Computed values

barium gadolinium niobate double perovskite (No. 87); revPBE+D3 (remark: of the electrons alone, at long wavelengths); real part of the refractive index 2.22; birefringence Δn 0.0251
orthorhombic CuRbSe3Zr (No. 63), cell and ions relaxed in r2SCAN+rVV10; HSE06 with spin-orbit coupling; calculated E_gap 0.9 eV [lab value: band gap 0.95 eV (diffuse reflectance)]
orthorhombic FO5PbSeV (No. 61); BEEF-vdW; V/N 16 A^3/atom [lab value: volume 14.46 Å³/atom (293 K, diffraction)]
orthorhombic yttrium orthoferrite (No. 62); r2SCAN+D3, with HSE06's ε∞; ε_s 28
orthorhombic manganese(III) oxide (Mn2O3) (No. 61); r2SCAN+U; heat of formation -2.0 eV atom⁻¹ [lab value: formation enthalpy -958 kJ/mol (orthorhombic)]
cubic BAs (F-43m); rev-vdW-DF2; V/N 14 A^3/atom [lab value: volume 13.63 Å³/atom (diffraction)]
antifluorite potassium selenide; revTPSS; V/N 38 A^3/atom [lab value: volume 37.69 Å³/atom (diffraction)]
monoclinic potassium metasilicate (K2SiO3) (No. 14); vdW-DF3-opt2; V/N 17 A^3/atom [lab value: volume 16.80 Å³/atom (diffraction)]
thenardite (sodium sulfate) (No. 70); revPBE (remark: of the electrons alone, at long wavelengths); real part of the refractive index 1.47; birefringence Δn 0.0145 [lab value: refractive index 1.484 (orthorhombic), size of the birefringence 0.015 (thenardite, single crystal, at 589 nm)]
Tl3AsSe3 (R3m); DFT-r2SCAN; cell length a 10.074 Å; c-axis lattice parameter 7.203 Å [lab value: a = 9.8, c = 7.08 Å]
VMoO5 (P4/n); r2SCAN+D3 (remark: D3 may have made this false; in its own antiferromagnetic order); magnetization M 0.0 μB per atom
β-Na2S2 (P63/mmc); r2SCAN+rVV10; cell length a 4.433 Å; c-axis lattice parameter 10.121 Å [lab value: a = 4.494, c = 10.228 Å (β, Li2O2 type, X-ray diffraction)]
perovskite KCuF3 (I4/mcm); HSE06+D3 (remark: in its own antiferromagnetic order); magnetization M 0.0 μB per atom
NaBO2 (R-3c); MS2; V/N 11 A^3/atom [lab value: volume 11.08 Å³/atom (diffraction)]
NbIr (P4/mmm); DFT-r2SCAN; cohesive energy 7.34 eV atom⁻¹
Ba2YTaO6 (Fm-3m); DFT-r2SCAN (remark: of the electrons alone, at long wavelengths); real part of the refractive index 2.06; birefringence Δn 0.000
cubic antimony trioxide (Sb2O3) (No. 227); revPBE+D3; cell length a 11.057 Å [lab value: a = 11.16 Å (D6_1 (cubic), diffraction)]
orthorhombic BrCsI2Pb (No. 62); r2SCANh; V/N 46 A^3/atom [lab value: BrCsI2Pb (P21/m): volume 48.16 Å³/atom (295 K, diffraction)]
monoclinic Ga4Se7Sn (No. 7); DFT-HSE06; calculated minimum vertical gap between the valence and conduction bands 2.62 eV [lab value: band gap 2.55 eV]
perovskite potassium magnesium fluoride; DFT-HSE06 (remark: the highest of several); LO phonon frequency at Γ 545 1/cm
cubic sodium bromate (NaBrO3) (No. 198); r2SCAN0; optical dielectric constant 2.49
VOCl (Pmmn); BLYP (remark: it relaxed far from the starting structure); heat of formation -1.9 eV atom⁻¹ [lab value: formation enthalpy -600 kJ/mol (298.15 K)]
monazite-(Nd) (neodymium phosphate); vdW-DF2; elastic tensor component C33 177 GPa; elastic tensor component C44 52.1 GPa; elastic tensor component C66 48.0 GPa
orthorhombic tantalum nickel sulfide (Ta2NiS5) (No. 63); BLYP (remark: it relaxed far from the starting structure); calculated minimum vertical gap between the valence and conduction bands 0.09 eV [lab value: band gap 0.3 eV (single crystal, 15 K, electronic Raman scattering)]